First-principles data

orthorhombic In2AsSb (No. 21), -0.5% strain applied along the [100] axis
functional: DFT (PBEsol)
volume: 24.4 Å³/atom

HfWO4 (P21/c), -1% uniaxial strain along [010]
functional: DFT (PBE)
volume: 12.1 Å³/atom

cubic K2TeCl6
functional: DFT (PBE)
m_h* (harmonic average over directions): 2.184 m_e

ZnCd3S4 (P-43m)
functional: hybrid DFT (HSE06)
calculated smallest direct gap: 2.290 eV

orthorhombic SnBr2 (No. 62), -3.6% equibiaxial strain in (001)
functional: vdW-DF-C09
m_h* (harmonic average over directions): 0.594 m_e
elastic strain energy: 8.323 meV/atom
mean in-plane normal stress in the tension-positive convention: -1.240 GPa

trigonal CdZnS2 (No. 156), +1.2% equibiaxial strain in (10-10)
functional: revPBE
m_h* (harmonic average over directions): 0.522 m_e
elastic strain energy: 1.917 meV/atom
mean in-plane normal stress in the tension-positive convention: 1.064 GPa

Cu2PbO2 (C2/c), +2.25% shear strain between [100] and [010]
functional: DFT (PBE)
electron band mass: 0.44 m_e

monoclinic YNbO4 (No. 4)
functional: rev-vdW-DF2
calculated smallest direct gap: 2.940 eV
expt.: YNbO4 (monoclinic fergusonite, C2/c): band gap = 4.56 eV (powder, 300 K, diffuse reflectance)

Pr2MnTiO6 (Fm-3m)
functional: DFT (PBEsol)
remark: not the ground state
largest local magnetic moment (spin contribution): 2.152 Bohr magnetons

rhombohedral KAgBrI (No. 160), at 1.5 gigapascals
functional: HSE06@PBE
calculated smallest direct gap: 3.405 eV

MgLuIn3Tl3 (P-4m2)
functional: PET-OMat-S (machine-learned potential)
remark: without LO-TO splitting
ω_max(Γ): 127 cm⁻¹

cubic Ta3SiC4 (No. 215), +1% strain applied along the [001] axis
functional: CHGNet 0.3.0 (machine-learned potential)
elastic strain energy: 0.175 meV/atom
longitudinal stress in uniaxial tension (+) or compression (−): 0.353 GPa

Si2CGe (I-42d), +2% biaxial strain in the (001) plane, other dimensions held
functional: DFT (PBEsol)
lowest q = 0 optical phonon frequency ν_opt (minus sign if imaginary): 146.9 cm⁻¹

1T-TiSe2, -1.2% equibiaxial strain in (0001)
functional: r2SCAN+rVV10
lowest q = 0 optical phonon frequency ν_opt (minus sign if imaginary): 144.8 cm⁻¹

orthorhombic InGa4Sb5 (No. 44)
functional: DFT (PBE)
volume: 31.3 Å³/atom

monoclinic NbMo3N4 (No. 12)
functional: PET-MAD-S 1.6 (machine-learned potential)
volume: 10.2 Å³/atom

tetragonal Pb2ZrHfO6 (No. 123), lattice fixed to that of Pb2ZrTiO6
functional: B3LYP
calculated bandgap energy: 3.99 eV

monoclinic Co4B3 (No. 15)
functional: DFT (PBEsol)
electronic density of states near the Fermi level (within about 0.4 eV): 0.923 states/eV per atom
electron spin polarization in an energy window around E_F: -18.91 %
largest local magnetic moment (spin contribution): 0.247 Bohr magnetons

Heusler MnFe2Al (No. 225)
functional: DFT-LDA
remark: not the ground state
magnetic moment: 0.51 μB per atom
expt.: saturation moment per atom = 0.395 μB (magnetization)

orthorhombic Sn2ZrHfO6 (No. 25)
functional: DFT (r2SCAN)
calculated smallest direct gap: 2.280 eV

SnGeSi2O8 (P1), +3% biaxial strain in the (001) plane, other dimensions held
functional: PET-OMat-S (machine-learned potential)
elastic strain energy: 10.24 meV/atom
mean in-plane normal stress in the tension-positive convention: 3.235 GPa

hexagonal AgInSn2 (No. 187), -1% strain applied along the [11-20] axis
functional: DFT-LDA
longitudinal stress in uniaxial tension (+) or compression (−): -0.234 GPa

rhombohedral CdZnGe2O6 (No. 146)
functional: MACE-MPA-0 (machine-learned potential)
isotropic shear modulus μ (Hill approximation): 42.82 GPa
Hill-averaged Young's modulus: 111.9 GPa
C11: 277.6 GPa
C12: 116.0 GPa
C13: 28.55 GPa
C33: 105.7 GPa

orthorhombic FePdPt2 (No. 47)
functional: LDA (VWN)
electronic density of states near the Fermi level (within about 0.4 eV): 1.050 states/eV per atom
largest local magnetic moment (spin contribution): 3.186 Bohr magnetons

monoclinic InAg7O4 (No. 12)
functional: DFT (PBEsol)
mean bond length between the Ag site and its 2 nearest neighbours: 2.063 Å

rutile TiO2, [110]–[001] shear strain: +1.8%
functional: DFT (PBEsol)
remark: doubtful
electron band mass: 0.84 m_e
expt.: unstrained TiO2 (anatase, I41/amd): electron mass = 1 m_e (single crystal)

NaAgZnO2 (I4mm), at 7.5 GPa
functional: DFT (PBE)
electronic density of states near the Fermi level (within about 0.2 eV): 0.108 states/eV per atom

trigonal Ni2Ga3 (No. 164)
functional: DFT-LDA
volume: 13.1 Å³/atom
expt.: volume = 13.89 Å³/atom (diffraction)

CuHg3S4 (Pmm2), -1% biaxial strain in the (010) plane
functional: DFT (PBEsol)
electronic density of states near the Fermi level (within about 0.2 eV): 0.388 states/eV per atom
elastic strain energy: 1.409 meV/atom
mean in-plane normal stress in the tension-positive convention: -0.907 GPa

hcp Co (No. 194)
functional: DFT (PBEsol)
C12: 189.6 GPa
C13: 130.1 GPa
C33: 468.7 GPa
C44: 112.0 GPa
largest local magnetic moment (spin contribution): 1.639 Bohr magnetons
expt.: C12 = 165 GPa (single crystal, 298 K), C13 = 101.9 GPa (hexagonal, single crystal, 298 K), C33 = 358 GPa (hcp, single crystal), C44 = 75.5 GPa (hexagonal, single crystal, adiabatic), ordered moment = 1.71 μB (powder, for Co)

TaWMo2 (P2/m), +1% biaxial strain in the (001) plane
functional: RPBE
volume: 16.9 Å³/atom

rhombohedral Sb (No. 166), -3% biaxial strain parallel to (10-10), zero out-of-plane strain
functional: DFT (PBE)
remark: doubtful
electronic density of states near the Fermi level (within about 0.2 eV): 0.090 states/eV per atom